DFT results

## ZnCoSe$_{2}$ in P-4m2, no. 115
DFT-LDA results
volume per atom: 18.0 Å³/atom

## Zr2PtPdGa2 in P-6m2
DFT-LDA results
remark: doubtful: it includes the strain energy of another functional's geometry
ΔH$_{f}$: -0.87 eV per atom

## K2LiGaF6 in Fm-3m, at 7.5 GPa
HSE results
unit-cell edge length a: 7.719 Å
ρ: 3.883 g/cm³
⟨d$_{NN}$⟩: 2.062 Å
shortest Li nearest-neighbour distance: 1.976 Å
maximum first-shell Li–neighbour separation r$_{max}$: 1.976 Å
ΔV/V: -10.38 %
measured: K2LiGaF6 (Fm-3m) at ambient pressure: a = 7.97 Å (powder X-ray diffraction)

## MgGeIn2Sb2O8 in Cm, on the lattice of MgGeAl2In2O8
r²SCAN results
⟨d$_{NN}$⟩: 1.949 Å
average Sb-site bond length (first coordination sphere): 2.125 Å